| crystal | symmetry | system | functional | remark | static relative permittivity | experimental value |
|---|---|---|---|---|---|---|
| monoclinic ordered PbGe₀.₅Si₀.₅O₄ | C2/m, no. 12 | at the lattice parameters of Sn₂GeSiO₈ | DFT (PBEsol) | doubtful: a control may not isolate what it is meant to, or may not be quite as described | 18.1 | - |
| tetragonal KBrF | I4/mmm, no. 139 | - | r²SCAN+D3(BJ)-ATM | - | 7.4 | - |
| monoclinic AlGa₂P₂Sb | Cm, no. 8 | under biaxial strain of -2% in the (100) plane | r2SCAN meta-GGA | doubtful | 11.9 | - |
| tetragonal ordered Hf₀.₅Zr₀.₅GeO₄ | I-4m2, no. 119 | under biaxial strain of -3% in the (100) plane | r2SCAN meta-GGA | - | 13.1 | - |
| rhombohedral NaAgCaPbCl₆ | R3, no. 146 | - | r2SCAN meta-GGA | - | 9.4 | - |
| trigonal K₃HCl₂ | P-3m1, no. 164 | uniaxial strain ∥ [11-20]: +1.5%, transverse dimensions constant | r2SCAN meta-GGA | - | 5.9 | - |
| CuAlS2 | P63/mmc | +2.4% uniaxial strain along [11-20], other dimensions held | DFT (PBEsol) | - | 10.0 | unstrained CuAlS2 (I-42d): static permittivity 7 |
| rhombohedral rubidium potassium lanthanum bromide (RbK₂LaBr₆) | R3, no. 146 | under biaxial strain of +0.5% in the (0001) plane | DFT (PBEsol) | - | 5.7 | - |